Computed values

Pd2CuAgSn8 [I4/mmm]
functional: GGA-PBEsol
near-Fermi-level density of states (DOS, window half-width ≈ 0.4 eV): 0.418 states/eV per atom
maximum zone-centre vibrational frequency of the computational cell: 159.0 cm^-1
enthalpy of mixing ΔH_mix from the P4/mmm end members PdAgSn4 and PdCuSn4: 0.429 meV per atom

MgHgZn2Te4 [Cm]
functional: GGA-PBEsol
Debye temperature from elastic wave velocities: 180.0 K

Ti2RhAl8 [No. 123]
functional: GGA-PBEsol
near-Fermi-level density of states (DOS, window half-width ≈ 0.4 eV): 0.460 states/eV per atom
polycrystalline shear modulus in the Voigt-Reuss-Hill approximation: 67.55 GPa
Young's modulus E in the Hill approximation: 169.8 GPa
elastic stiffness coefficient c11: 202.4 GPa
elastic stiffness coefficient c12: 62.83 GPa
elastic stiffness coefficient c13: 77.76 GPa

Zr2N2Se [No. 194], at 4 GPa
functional: DFT-LDA
remark: without LO-TO splitting
maximum zone-center phonon frequency (no LO-TO splitting): 649 cm^-1

Co2FeGa [No. 123]
functional: r2SCAN+SOC
magnetic moment: 1.28 μB/atom
measured: Co2FeGa (Fm-3m): saturation moment per atom = 1.26 μB

MgRuO4 [Pnc2], -0.8% biaxial strain in the (001) plane
functional: SevenNet-0 (machine-learned potential)
elastic strain energy: 0.768 meV per atom
average in-plane stress (tensile positive): -1.394 GPa

NbNi3Si4 [R3]
functional: RPA@r2SCAN
formation energy: -0.25 eV per atom

Cd4Hg2SSe5 [No. 156]
functional: GGA-PBEsol
polycrystalline shear modulus in the Voigt-Reuss-Hill approximation: 14.61 GPa
Young's modulus E in the Hill approximation: 40.12 GPa
elastic stiffness coefficient c11: 73.09 GPa
elastic stiffness coefficient c12: 45.60 GPa
elastic stiffness coefficient c13: 38.32 GPa
elastic stiffness coefficient c33: 83.63 GPa

FeSb2 [No. 140]
functional: r²SCAN
magnetic moment: 0.88 μB/atom

Mg2ZrS3O [Cm]
functional: DFT-LDA
atomic volume: 20.0 Å³/atom

B19 MoIr [No. 51]
functional: r²SCAN
remark: without LO-TO splitting
maximum zone-center phonon frequency (no LO-TO splitting): 222 cm^-1

Cu3Ga [I4/mmm]
functional: HSE12
calculated band gap E_g: 0.00 eV